Calculated properties

1. MnRh (Pm-3m): r2SCAN DOS within ~0.2 eV of EF 0.849 states/eV per atom, average Fermi velocity 3.979 10⁵ m/s, degree of spin polarisation around EF 66.77 %, maximum spin magnetic moment on a single atom 3.726 μB [experiment: MnRh (tetragonal CuAu (L1_0) type, P4/mmm): ordered moment = 2.3 μB (for Mn, 77 K, neutron diffraction)]
2. La2BiTe (Fddd): PBEsol mean atomic volume 34.0 Å3/atom
3. Mg2HgZn2Se5 (I-4m2): PET-OMat-S+D3(BJ) (machine-learned potential) bulk elastic modulus 54 GPa
4. Nb3Cr5C4 (P4mm), spins ferromagnetic: PBEsol cell length a 3.062 Å, lattice parameter c 14.06 Å, ρ 7.390 g/cm³, nearest-neighbor distance averaged over all atoms 1.987 Å
5. InCuFe2S4 (I-42m), -0.75% biaxial strain parallel to (001): PBEsol DOS within ~0.2 eV of EF 0.869 states/eV per atom, maximum spin magnetic moment on a single atom 2.684 μB, strain-induced change in total energy 0.563 meV atom⁻¹, average in-plane stress (tensile positive) -0.474 GPa
6. HfTi3Si4 (Pmmm), -3% uniaxial strain along [100], other dimensions held: r2SCAN (remark: doubtful: the differences between the cells may be largely numerical noise or rounding) DOS within ~0.2 eV of EF 0.540 states/eV per atom
7. Lu3IrO6 (R-3): MACE-MPA-0 (machine-learned potential) lowest zone-center optical phonon frequency (negative if imaginary) 89.14 cm⁻¹
8. RuNi6Cu (P4/mmm): r2SCAN elastic stiffness c13 183.2 GPa, elastic stiffness c33 278.1 GPa, elastic stiffness c44 139.0 GPa, maximum spin magnetic moment on a single atom 1.645 μB, polycrystalline Poisson's ratio ν (Hill average) 0.310, longitudinal sound speed in the polycrystalline material 5.884 km s⁻¹
9. post-perovskite Fe2O3 (Cmcm), -1.2% biaxial strain in the (010) plane: rigid-ion Morse (force field) mean atomic volume 8.8 Å3/atom [experiment: unstrained Fe2O3 (R-3c): volume = 10.09 Å³/atom (diffraction)]
10. Cu3TaS3Te (R3m): rev-vdW-DF2 me* 1.18 m₀
11. Na2SnBrI3 (I4mm), at 6 GPa: HSE06 cell length a 5.739 Å, lattice parameter c 14.28 Å, ρ 4.417 g/cm³, nearest-neighbor distance averaged over all atoms 2.726 Å, shortest center-to-vertex distance in the Sn coordination polyhedron 2.690 Å, distance from tin to the furthest atom in its first coordination sphere 3.016 Å
12. Sn3S (Pmm2): WC R(589 nm) 59.14 %, refractive index at 589 nm 3.017, absorption index k at 589 nm 3.660, refractive index at 193 nm 0.874, absorption index k at 193 nm 2.036